When Tl2TeCl6 [Fm-3m] (at 1 GPa) is calculated with optB86b-vdW, the calculated smallest direct gap is 2.566 eV.
We ran r²SCAN on ZrHfSrBaO6 [P2/m] (at 4 GPa) and found that its mean electron mass is 0.52 m_e.
When MoZrHf2O8 [Amm2] is calculated with GGA-PBE, the hole mass (harmonic mean over directions) is 1.725 m_e and the largest spin moment on one atom is 1.698 μB.
We ran LAK on M'-type TaLuO4 (+3% biaxial strain in the (001) plane) and found that its hole mass (harmonic mean over directions) is 2.241 m_e, its energy relative to the unstrained cell is 10.43 meV/atom and its mean in-plane stress, positive in tension is 5.474 GPa.
When WSnS4 [P2/m] (at 4 GPa) is calculated with vdW-DF-C09, the volume is 19.0 Å³/atom.
We ran GW (G₀W₀@PBE) on Ge2Bi2Te5 [Cm] (remark: doubtful: the k-points may have missed a band edge, or a crossing of bands) and found that its calculated smallest direct gap is 0.454 eV.
When CuAgPdSb [P3m1] is calculated with GGA-PBEsol (remark: without LO-TO splitting), the top optical phonon is 202 cm-1.
We ran GLLB-SC on MoW2S3Se3 [Cm] and found that its calculated band gap is 1.27 eV.
When orthorhombic tridymite (SiO2) [C2221] (+1.5% uniaxial strain along [010]) is calculated with Tersoff (force field), the energy relative to the unstrained cell is 1.025 meV/atom and the uniaxial stress, positive in tension is 1.428 GPa.
We ran GGA-PBE on BiPdLaSb [P4/nmm] and found that its volume is 27.1 Å³/atom.
When Cd4Sb6ICl [C2] is calculated with GGA-PBE, the mean electron mass is 0.26 m_e.
We ran LDA on Co5Pd [P-6m2] and found that its net moment is 1.41 μB/atom.
When SnIrO4 [Cmmm] (+1% biaxial strain in the (100) plane) is calculated with GGA-PBE, the net moment is 0.09 μB/atom.
When ordered Sn0.125Ge0.125Si0.75 [P-42m] is calculated with LDA, the lowest optical phonon at the zone centre (negative if imaginary) is 76.76 cm⁻¹.
When CrHg2O4 [I4/mmm] is calculated with GGA-PBE, the density is 9.379 g/cm³, the mean distance to the nearest neighbour is 2.076 Å, the lattice constant a is 3.566 Å, the lattice constant c is 14.40 Å and the mean distance from the Hg site to its first shell of neighbours is 2.544 Å.
When CrO [P42/mmc] is calculated with r²SCAN, the lattice constant a is 2.937 Å, the lattice constant c is 5.375 Å, the density is 4.869 g/cm³, the mean distance to the nearest neighbour is 1.991 Å, the shortest distance from Cr to its first shell of neighbours is 1.991 Å and the longest distance from Cr to its first shell of neighbours is 1.991 Å.
We ran SevenNet-0 (machine-learned potential) on CuCo2Ru [Cm] (+3% biaxial strain in the (100) plane) and found that its volume is 12.3 Å³/atom.
When Hf2PbBaO6 [Pmm2] (+2.4% uniaxial strain along [001]) is calculated with HSE06@PBE, the calculated smallest direct gap is 5.104 eV.
We ran SevenNet-l3i5 (machine-learned potential) on Al2YLaO6 [P4/mmm] (+0.8% uniaxial strain along [001]) and found that its lowest optical phonon at the zone centre (negative if imaginary) is -167.5 cm⁻¹.
We ran r²SCAN on PtNi [R-3m] and found that its net moment is 0.55 μB/atom. As measured, Ni0.5Pt0.5 (alloy, Fm-3m) has a saturation moment per atom of 0.22 μB (average moment per atom).
When ordered In0.5Ga0.5O [P-6m2] is calculated with PBE+D3(BJ), the density is 6.041 g/cm³, the mean distance to the nearest neighbour is 2.049 Å, the lattice constant a is 3.308 Å, the lattice constant c is 12.56 Å and the mean distance from the O site to its 3 nearest neighbours is 2.049 Å.
We ran PET-MAD-S 1.6 (machine-learned potential) on ordered Ga0.875In0.125N [Cmmm] and found that its volume is 9.8 Å³/atom.
We ran GGA-PBEsol on PbCd2SeTe2 [Cm] and found that its mean electron mass is 0.31 m_e.
We ran Stillinger-Weber (force field) on Cd6S2SeTe3 [Cm] and found that its lowest optical phonon at the zone centre (negative if imaginary) is 57.27 cm⁻¹.